DFT results

| Compound | Space group | Case | Functional | Remark | Result | lab value |
|---|---|---|---|---|---|---|
| tetragonal Al2Mg6Sr | P4/mmm | - | GGA-PBEsol | - | formation energy per atom -0.07 eV per atom | - |
| hexagonal GaTi4O2S | P-6m2 | - | r²SCAN | - | formation energy per atom -1.76 eV per atom | - |
| tetragonal Ti2Ru | I4/mmm | - | TPSS | - | DOS near E_F (about ±0.2 eV) 1.018 states/eV per atom; Fermi velocity averaged over the Fermi surface 2.921 10⁵ m/s | - |
| orthorhombic AlGa2In2P5 | Imm2 | - | MACE-MPA-0+D3(BJ) (machine-learned potential) | - | formation energy per atom -0.34 eV per atom | - |
| monoclinic NbTaO2I4 | Cm | - | r²SCAN+D3(BJ) | doubtful | hole eff. mass (directional harmonic avg.) 1.605 m_0 | - |
| trigonal Zn5CdSe6 | P3m1 | in the MgZn5Se6 lattice | SOGGA | doubtful | ε_∞ (isotropic average) 7.511; long-wavelength refractive index n_∞ averaged over polarisation directions 2.741 | - |
| tetragonal Cd2GeSiBi4 | I-4 | - | SOGGA | - | atomic volume 33.2 Å³ per atom | - |
| orthorhombic ordered ZrBr2.5Cl0.5 | Amm2 | - | rVV10 | - | calculated VBM–CBM gap 0.00 eV | - |
| Pb5C4Ge | I-4m2 | - | AM05 | - | atomic volume 21.6 Å³ per atom | - |
| trigonal Zn4Hg4S7Se | P3m1 | - | PET-OMat-S (machine-learned potential) | without LO-TO splitting | top zone-centre optical mode 313 cm-1 | - |
| trigonal Be5MgS2Te4 | P3m1 | - | TPSSh | - | atomic volume 21.4 Å³ per atom | - |
| tetragonal RbTl3S2 | P-4m2 | at a pressure of 0.5 GPa | LAK | - | calculated smallest valence-to-conduction band gap at the same k-point 0.495 eV | - |
| rhombohedral ScGeSbS4 | R3m | - | rVV10 | without LO-TO splitting | top zone-centre optical mode 317 cm-1 | - |
| orthorhombic AgYS2 | P212121 | - | HSE | - | calculated VBM–CBM gap 2.56 eV | - |
| MgAl2Se4 | I-42m | - | PET-MAD-S 1.6 (machine-learned potential) | - | bulk modulus B_0 41 GPa | - |
| NaLi2Zr3Rh3Sn3 | Imm2 | at 6 GPa | GGA-PBEsol | without LO-TO splitting | top zone-centre optical mode 416 cm-1 | - |
| chalcopyrite CuInS2 | I-42d | at 1.5 GPa | r²SCAN | without LO-TO splitting | top zone-centre optical mode 329 cm-1 | CuInS2 (I-42d) at ambient pressure: highest zone-centre phonon = 328 cm⁻¹ (infrared spectroscopy) |
| In4P3Sb | R3m | - | r²SCAN | - | atomic volume 28.0 Å³ per atom | - |
| tetragonal BSi2As | I-42d | - | GGA-PBEsol | - | single-crystal elastic constant C44 102.8 GPa; ν_H 0.198; Vickers hardness H_V from an empirical formula 12.72 GPa; v_L (polycrystal) 7.824 km s⁻¹; transverse sound velocity v_t of the polycrystalline aggregate 4.800 km s⁻¹; Debye temperature (elastic) 624.5 K | - |
| tetragonal Co5FeGe2 | I4/mmm | - | GGA-PBEsol | - | ν_H 0.354; v_L (polycrystal) 5.730 km s⁻¹; transverse sound velocity v_t of the polycrystalline aggregate 2.726 km s⁻¹; Debye temperature (elastic) 410.5 K | - |
| tetragonal SnZrO4 | I-4m2 | - | r²SCAN | doubtful: two programs disagree under PBEsol | κ_L along the c axis at 300 K 11.97 W m-1 K-1 | - |
| tetragonal Mg3BN3 | P4/mmm | at a pressure of 10 GPa | r²SCAN | without LO-TO splitting | top zone-centre optical mode 1831 cm-1 | - |
| rhombohedral NbTe2 | R3m | - | r²SCAN+rVV10 | - | DOS near E_F (about ±0.2 eV) 0.925 states/eV per atom; Fermi velocity averaged over the Fermi surface 2.616 10⁵ m/s | - |
| orthorhombic SrSiAsP | I212121 | - | r²SCAN+D3(BJ) | - | ε_∞ (isotropic average) 9.039; long-wavelength refractive index n_∞ averaged over polarisation directions 3.006 | - |
| cubic Cu4NiZr | F-43m | - | TPSS | - | DOS near E_F (about ±0.2 eV) 0.413 states/eV per atom | - |
| hexagonal V2CN | P-6m2 | - | PET-OMat-S (machine-learned potential) | - | atomic volume 10.4 Å³ per atom | - |
| orthorhombic MgBaSrPAs | Cmc21 | - | GGA-PBEsol | - | atomic volume 28.7 Å³ per atom | - |
| orthorhombic Zn3MgSTe3 | Amm2 | - | HSE | - | formation energy per atom -0.71 eV per atom | - |
| CaCo2GeP | I4mm | - | r²SCAN+rVV10 | - | formation energy per atom -0.66 eV per atom | - |
| hexagonal MoN2 | P63/mmc | at a pressure of 15 GPa | PET-OMat-S+D3(BJ) (machine-learned potential) | - | directionally averaged lattice thermal conductivity κ_L at 300 K 185.0 W m-1 K-1; κ_ph(300 K) perpendicular to the c axis 186.2 W m-1 K-1; κ_L along the c axis at 300 K 182.8 W m-1 K-1; κ_l,avg (300 K, no isotope scattering) 308.7 W m-1 K-1 | - |
| L12-ordered CuAu3 | - | +1% biaxial strain parallel to (110) | SCAN | doubtful: the k-mesh, or the interpolation on it, may be too coarse | DOS near E_F (about ±0.2 eV) 0.317 states/eV per atom; Fermi velocity averaged over the Fermi surface 8.595 10⁵ m/s | - |
| monoclinic ZnCd2PbSe4 | Pm | +2.4% biaxial strain parallel to (001) | GGA-PBEsol | - | energy relative to the unstrained structure 4.731 meV atom⁻¹; mean biaxial stress (tension positive) 1.068 GPa | - |